At the DFT-PBEsol level, triclinic Cu$_{2}$ZnSnSe$_{2}$Te$_{2}$ (P1) (ordering with P1 symmetry, 67% of pairs unlike) shows an energy relative to the C2 ordering of -3.069 meV per atom.
According to r2SCAN+rVV10, monoclinic Al$_{2}$In$_{4}$SbPAs$_{4}$ (Cm) has an electron band mass of 0.07 m0.
At the DFT-PBEsol level, tetragonal ScTiRuIn (P4mm) (remark: without LO-TO splitting) shows a highest-frequency Γ mode without LO–TO splitting of 299 cm-1.
According to rev-vdW-DF2, monoclinic PdHF$_{6}$ (C2/m) (biaxial ε$_{∥}$ = -0.75%, (001) plane) has an E(ε) − E(0) of 0.723 meV per atom and a mean in-plane stress (negative in compression) of -0.315 GPa.
According to DFT-r2SCAN, β-MoNi$_{4}$ (uniaxially strained by -1.5% along [110]) has an atomic volume of 11 A^3/atom. As measured, unstrained MoNi4 (I4/m) has a volume of 11.66 Å³/atom (diffraction).
According to MS-PBEl, trigonal In$_{3}$AsSb$_{2}$ (P$\bar{3}$m1) (ordering with P3m1 symmetry, 33% of pairs unlike) (remark: doubtful: it includes the strain energy of another functional's geometry) has an E$_{form}$ of 0.0 eV/atom.
According to DFT (LDA), GeSeO (P31) has a hole effective mass m$_{h}$* harmonically averaged over directions of 0.908 m0.
According to DFT-r2SCAN, tetragonal Nb$_{2}$Co$_{4}$AlGa (P4/mmm) (ordering with P4/mmm symmetry, 100% of pairs unlike) has a N(E) within ~0.4 eV of E$_{F}$ of 0.256 states/eV per atom, a spin polarisation near the Fermi level of 84.10 % and a largest atomic spin magnetic moment of 1.170 μ_B.